DFT results

With hybrid DFT (HSE06), we obtain for a (001)-oriented surface of AlGa2 (space group P4/mmm) (6.1 Å thick layer) a calculated E_gap of 0.0 eV. With WC, we obtain for Mn3Co2Te6 (space group R-3) a calculated E_gap of 0.0 eV. With HISS, we obtain for AlPd6Ba2Sb (space group R-3m) (remark: doubtful) a calculated E_gap of 0.2 eV. Calculations on the (10-11) surface of AlB2-type MgB2 (space group P6/mmm) (8.5 Å film) with rMS-RPBEl yield a calculated E_gap of 0.0 eV. In experiments on bulk MgB2 (P6/mmm), the band gap is 0 eV (a metal, no gap). With hybrid DFT (HSE06), we obtain for the (110) surface of ScCoCuIn (space group F-43m) (6.6 Å film) a calculated E_gap of 0.0 eV. With HISS, we obtain for a free-standing 2D crystal of SnWS2Se2 (space group Cm) (layer count 3) a calculated E_gap of 0.0 eV. Calculations on Nb8Cu3NiAl12 (space group R-3m) with DFT (PBEsol) yield a calculated E_gap of 0.0 eV. With r2SCAN+SOC, we obtain for a (100)-oriented surface of CuRhSe4 (space group P2/m) (19.2 Å thick layer) a calculated E_gap of 0.0 eV. Calculations on a (001)-oriented surface of Ga2Ti3N (space group P4132) (5.1 Å thick layer) with hybrid DFT (HSE06) yield a calculated E_gap of 0.0 eV. Calculations on Rh3Ga2Al2 (space group R-3m) with HISS+SOC yield a calculated E_gap of 0.0 eV. Calculations on the (100) surface of Ti2Zn5Si (space group Pbam) (5.5 Å film) with DFT (PBEsol) yield a calculated E_gap of 0.0 eV. Calculations on the (010) surface of Sc2MnC2 (space group C2/m) (9.3 Å film) with hybrid DFT (HSE06) yield a calculated E_gap of 0.0 eV. Calculations on a (010)-oriented surface of SrO3 (space group Aea2) (12.9 Å thick layer) with EV93 yield a calculated E_gap of 2.3 eV. With DFT (r2SCAN), we obtain for OsK2O2Cl4 (space group I4/mmm) (remark: doubtful: the cells may differ in a second way, such as a distortion that only some of them made, so their differences needn't come from the stated change) a calculated E_gap of 2.1 eV. With BEEF-vdW, we obtain for a (110)-oriented surface of tetragonal GeP (space group I4mm) (5.0 Å thick layer) a calculated E_gap of 0.0 eV. In the lab, bulk GeP (C2/m) shows a band gap of 0.9 eV. With hybrid DFT (HSE06), we obtain for a (001)-oriented surface of ZnTi2O (space group Cmcm) (4.1 Å thick layer) a calculated E_gap of 0.0 eV. Calculations on Ga3BN2As2 (space group P1) with hybrid DFT (HSE06) yield a calculated E_gap of 0.0 eV. With hybrid DFT (HSE06), we obtain for AcCsTe2 (space group Cmcm) a calculated E_gap of 2.6 eV. Calculations on a (010)-oriented surface of WTa (space group P-1) (10.5 Å thick layer) with hybrid DFT (HSE06) yield a calculated E_gap of 0.0 eV. Calculations on MoCrP4 (space group Cm) with rMS-RPBEl yield a calculated E_gap of 0.0 eV. With DFT (r2SCAN), we obtain for a (001)-oriented surface of HfS2 (space group Fd-3m) (5.1 Å thick layer) a calculated E_gap of 1.9 eV. As measured, bulk HfS2 (1T, CdI2-type, P-3m1) has a band gap of 1.99 eV (300 K, optical absorption). Calculations on Al3Pd4Zr (space group R-3m) with hybrid DFT (HSE06) yield a calculated E_gap of 0.0 eV. With HSEsol, we obtain for a (110)-oriented surface of Al4Pd5Mg (space group P4/mmm) (8.6 Å thick layer) a calculated E_gap of 0.0 eV. Calculations on a film, in (10-10) orientation, of ordered TaW4.5Mo0.5 (t_film ≈ 8 Å, surface ∥ parent {211}_cubic, outermost W → Nb) with hybrid DFT (HSE06) yield a calculated E_gap of 0.0 eV. With HSE03, we obtain for a (110) film of Y3Pt2Ni (about 12 Å thick ({110} on the underlying cubic axes), with Au for the outermost Pt) a calculated E_gap of 0.0 eV. Calculations on SnSi2Ge3 (space group C2/m) with HSEsol yield a calculated E_gap of 0.4 eV. With hybrid DFT (HSE06), we obtain for a (100)-oriented surface of CuAuZr (space group I4mm) (6.8 Å thick layer) a calculated E_gap of 0.0 eV. Calculations on a (11-20)-oriented surface of Li2HCl (space group R-3m) (11.6 Å thick layer) with r2SCAN+D3(BJ) yield a calculated E_gap of 4.3 eV. With HSE12, we obtain for a (010)-oriented surface of Zn6TiZr5 (space group Cmmm) (20.7 Å thick layer) a calculated E_gap of 0.0 eV. Calculations on a (001)-oriented surface of NiNb2Ge2 (space group C2/m) (8.2 Å thick layer) with hybrid DFT (HSE06) yield a calculated E_gap of 0.0 eV. Calculations on InGa4As5 (space group I-4m2) with DFT (r2SCAN) yield a calculated E_gap of 0.6 eV. In the lab, Ga0.8In0.2As (alloy, F-43m) shows a band gap of 1.13 eV (film, 300 K, direct; epitaxial single crystal on (100) GaAs, n = 1e17-1e18 cm-3, electroreflectance). Calculations on a (100)-oriented surface of ordered SnS0.2Se0.8 (space group C2/m) (12.1 Å thick layer) with HSE12 (remark: doubtful: the cells may differ in a second way, such as a distortion that only some of them made, so their differences needn't come from the stated change) yield a calculated E_gap of 1.3 eV.